Computed values

epsilon1-Cu3Ge (Pmmn) / GGA-PBEsol / formation enthalpy: -0.04 eV/atom
LiZnAuSn (F-43m), at 6 GPa / r²SCAN / unit-cell parameter a: 6.394 Å / mass density: 9.857 g/cc / average nearest-neighbour interatomic distance: 2.769 Å / d_min(Sn–first shell): 2.769 Å / largest Sn–ligand distance in the first coordination shell: 2.769 Å / volumetric change: -6.335 %
Ti2Ni2GaP (R3m) / GGA-PBE / elastic stiffness constant C13: 85.70 GPa / elastic stiffness constant C33: 271.1 GPa / elastic stiffness constant C44: 74.29 GPa
orthorhombic cesium copper tribromide (CsCuBr3) (C222_1), -1.5% biaxial strain in the (010) plane / PBE0 / calculated VBM–CBM gap: 1.21 eV [expt.: unstrained CsCuBr3 (orthorhombic, face-sharing octahedral dimers, C2221): band gap = 1.8 eV (powder, 300 K, diffuse reflectance UV-Vis)]
monoclinic ZrCa2TeO6 (C2/m) / GGA-PBE / formation enthalpy: -2.51 eV/atom
cubic Mn4BaSb12 (Im-3) / GGA-PBE / largest atomic spin magnetic moment: 1.870 Bohr magnetons
monoclinic ZnCaCd2Mg2S6 (Cm) / r2SCAN+D3(BJ)-ATM / electron effective mass: 0.25 m_e
Zn4InScO7 (P63/mmc), +3% biaxial strain in the (0001) plane, other dimensions held / GGA-PBE / electron effective mass: 0.19 m_e